Calculated properties

PBEsol predicts that CaCu5-type SrCu5 (space group P6/mmm) (+3% biaxial strain in the (0001) plane) has a near-Fermi-level density of states (DOS, window half-width ≈ 0.2 eV) of 0.434 states/eV per atom.
PET-MAD-S 1.6 (machine-learned potential) predicts that B2NP (space group R3m) (+0.8% biaxial strain in the (11-20) plane) has a cell volume per atom of 8.9 Å³ per atom.
PBE+U predicts that Na4HgCrO5 (space group Cmcm) has a magnetic moment per atom of 0.18 μB per atom.
PBE predicts that K2HgSiSe4 (space group I-4) has a formation energy per atom of -0.77 eV atom⁻¹.
GFN1-xTB (tight binding) gives Ga5AlN6 (space group R3) (-0.8% biaxial strain in the (0001) plane) a cell volume per atom of 12.7 Å³ per atom.
GFN1-xTB (tight binding) gives PbSi3C2Ge2 (space group Cmm2) a cell volume per atom of 17.3 Å³ per atom.
PBEsol predicts that La2AuAl3Si3 (space group Amm2) (at 1 GPa) has a unit cell dimension a of 4.098 Å, a unit-cell parameter b of 3.980 Å, a lattice constant c of 23.27 Å, a density of 5.599 g/cm^3, a mean nearest-neighbour (NN) spacing of 2.608 Å and a mean first-shell distance ⟨R⟩ for the Al site of 2.724 Å.
PBE gives Ru2PdPtSi2 (space group P-6m2) a density of 11.14 g/cm^3, a mean nearest-neighbour (NN) spacing of 2.526 Å, a unit cell dimension a of 4.165 Å, a lattice constant c of 5.551 Å and a mean bond length between the Pt site and its 3 nearest neighbours of 2.405 Å.
WC gives fluorite-type CoSi2 (space group Fm-3m) (at 4 GPa) a calculated E_g of 0.00 eV.
PBEsol predicts that MgZnSe2 (space group P3m1) has a reciprocal of the direction-averaged inverse hole effective mass of 0.334 m0, a G_VRH of 19.17 GPa, a Hill-averaged Young's modulus of 51.54 GPa, a single-crystal elastic constant C11 of 82.40 GPa and a single-crystal elastic constant C12 of 43.36 GPa.
HSE06@PBE gives WMoSe4 (space group P-3m1) a calculated direct band gap of 1.915 eV. Experimentally, WMoSe4 (alloy, P63/mmc) has a smallest direct gap of 1.6 eV (80 K, reflectance).
PBE predicts that Ga3AlO6 (space group R3) (+3% biaxial strain in the (0001) plane) has a reciprocal of the direction-averaged inverse hole effective mass of 1.706 m0, a strain-induced change in total energy of 23.13 meV per atom and an average in-plane normal stress (+ tensile, − compressive) of 12.47 GPa.